Simulation summary

According to PET-MAD-S 1.6 (machine-learned potential), AgLaI4 (silver lanthanum iodide) (space group Pmc2_1) has a heat of formation of -1.38 eV atom⁻¹. According to GGA-PBEsol, trigonal tellurium (space group P3_221) ([1-100] axis strained uniaxially by -1.6%) has a strain averaged over the two transverse directions of 0.447 %. According to LDA, intermetallic Hf3Ti2Ga3 (space group P6_3/mcm) ((0001)-plane biaxial strain: +1.2%) (remark: doubtful: the average over energy may be far from the value at the Fermi level itself, and can even change the other way) has a near-Fermi-level density of states (DOS, window half-width ≈ 0.4 eV) of 0.926 states/eV per atom. According to GFN1-xTB (tight binding), Ga3P2As (space group P3m1) has a mean atomic volume of 23.0 Å³ per atom. At the r²SCAN level, SrPbTi2O6 (strontium lead titanium oxide) (space group I-42m) (remark: doubtful) shows a direction-averaged hole mass mh (harmonic mean) of 1.058 m₀. According to GGA-PBEsol, AuNiSeTe (space group R3m) (at 12 GPa) (remark: doubtful) has a cell parameter along the c axis of 19.28 Å. According to r2SCAN+rVV10, RbVCrO6 (space group Imma) (at 6 GPa) has a me* of 0.48 m₀. At the PET-OMat-S (machine-learned potential) level, GeSi2N4 (space group P2_1/m) shows a mean atomic volume of 11.3 Å³ per atom. At the GGA-PBE level, Ta2WPtSi4 (tantalum tungsten platinum silicide) (space group Pm) shows a mean distance between the Ta site and its first-shell neighbors of 2.805 Å. According to PET-OMat-S (machine-learned potential), Ni3GeSi2 (space group P21/m) has a mean atomic volume of 12.1 Å³ per atom. According to GGA-PBEsol, Sn3Ge4Si3 (space group Cm) ((11-20)-plane biaxial strain: +1%) has a total energy per atom referenced to zero strain of 1.953 meV atom⁻¹ and a ⟨σ∥⟩ (tension positive) of 1.242 GPa. According to MACE-MPA-0 (machine-learned potential), SnGe4Si (space group P3m1) has a Hill-averaged shear modulus GH of 32.05 GPa, a Young's modulus E in the Hill approximation of 82.99 GPa, a C11 of 113.0 GPa, a C12 of 44.58 GPa, a C13 of 41.46 GPa and a C33 of 125.4 GPa. At the EAM (force field) level, intermetallic W4Mo3 (space group C2/m) ([001] axis strained uniaxially by -0.75%) shows a mean atomic volume of 15.8 Å³ per atom. According to GGA-PBE, Cr4OTe3Cl4 (space group Pmm2) has a magnetization M of 1.06 μB/atom. At the non-SCC DFTB (tight binding) level, SiO2 (silica) (space group P6_222) ([0001] axis strained uniaxially by +2%) shows a total energy per atom referenced to zero strain of 1.610 meV atom⁻¹ and a uniaxial stress σ (positive in tension) of 2.034 GPa. According to GGA-PBEsol, NbMoO5 (niobium molybdenum oxide) (space group Amm2) (remark: doubtful) has a largest atomic spin magnetic moment of 0.492 μB. At the GGA-PBEsol level, Li2TaNbO6 (lithium tantalum niobium oxide) (space group R-3) ((0001)-plane biaxial strain: +2.4%) shows a total energy per atom referenced to zero strain of 8.419 meV atom⁻¹ and a ⟨σ∥⟩ (tension positive) of 5.503 GPa. At the LDA level, intermetallic NaZnGa8 (space group C2/m) (remark: doubtful) shows a near-Fermi-level density of states (DOS, window half-width ≈ 0.2 eV) of 0.284 states/eV per atom. At the GGA-PBE level, Ta2TiVC4 (space group C2/m) (+1% uniaxial strain along [010]) shows a near-Fermi-level density of states (DOS, window half-width ≈ 0.2 eV) of 0.410 states/eV per atom. According to GGA-PBEsol, CuCdInO3 (copper cadmium indium oxide) (space group P3m1) has a mean atomic volume of 12.1 Å³ per atom. According to PBE+U, BiCrSnO5 (bismuth chromium tin oxide) (space group C2/m) has a magnetization M of 0.00 μB/atom. According to GGA-PBEsol, AlIn5As6 (aluminum indium arsenide) (space group Cm) ([010] axis strained uniaxially by -1%) has a lattice parameter a of 7.388 Å, a b-axis length of 12.62 Å, a cell parameter along the c axis of 7.388 Å, a mass per unit volume of 5.381 g/cm^3, a mean nearest-neighbour distance of 2.554 Å and a smallest first-neighbour distance of indium of 2.606 Å. According to LDA, SbNbTe4 (space group P-6m2) (-1.2% uniaxial strain along [1-100]) has a near-Fermi-level density of states (DOS, window half-width ≈ 0.2 eV) of 0.866 states/eV per atom, a total energy per atom referenced to zero strain of 0.402 meV atom⁻¹ and a uniaxial stress σ (positive in tension) of -0.413 GPa. Experiment gives unstrained TiO2 (anatase, I41/amd) a hole mass of 0.8 m_e (298 K). According to WC, TiO2 (space group P3121) (+0.5% uniaxial strain along [0001]) (remark: doubtful: the cells may differ in a second way, such as a distortion that only some of them made, so their differences needn't come from the stated change) has a direction-averaged hole mass mh (harmonic mean) of 2.086 m₀, a total energy per atom referenced to zero strain of -6.598 meV atom⁻¹ and a uniaxial stress σ (positive in tension) of 2.171 GPa. According to GGA-PBEsol, Ge7S3Se4 (space group R3m) (ordered, space group R3m, 29% unlike pairs) has a lattice parameter a of 3.852 Å, a cell parameter along the c axis of 67.98 Å, a mass per unit volume of 5.249 g/cm^3 and a mean nearest-neighbour distance of 2.614 Å. At the LDA level, Ca3CSe (space group Pm-3m) (remark: without LO-TO splitting) shows a highest Γ-point phonon frequency of 393 1/cm. According to PET-OMAD-S (machine-learned potential), Ba2YTaO6 (space group Fm-3m) (remark: without LO-TO splitting) has a highest Γ-point phonon frequency of 806 1/cm. At the GGA-PBEsol level, intermetallic MnCoNi6 (space group P4/mmm) shows a magnetization M of 1.11 μB/atom. At the GGA-PBEsol level, Na2CoNiO4 (sodium cobalt nickel oxide) (space group P-3m1) ((0001)-plane biaxial strain: -0.8%) shows a near-Fermi-level density of states (DOS, window half-width ≈ 0.2 eV) of 0.391 states/eV per atom, a DOS spin polarization near EF of 78.97 %, a largest atomic spin magnetic moment of 0.734 μB, a total energy per atom referenced to zero strain of 1.444 meV atom⁻¹ and a ⟨σ∥⟩ (tension positive) of -2.716 GPa. At the GGA-PBE level, Ga2NSb (space group P3m1) shows a near-Fermi-level density of states (DOS, window half-width ≈ 0.2 eV) of 0.378 states/eV per atom. At the r²SCAN level, AgNbO3 (silver niobate) (space group Fd-3m) shows a me* of 0.46 m₀. In the lab, FePt (P4/mmm) shows an ordered moment of 2.8 μB (for Fe, by neutron diffraction, on a bulk sample). At the GGA-PBEsol level, L10 iron platinum shows a near-Fermi-level density of states (DOS, window half-width ≈ 0.2 eV) of 0.642 states/eV per atom, a mean magnitude of the group velocity on the Fermi surface of 5.173 10⁵ m/s, a DOS spin polarization near EF of -35.57 % and a largest atomic spin magnetic moment of 2.842 μB.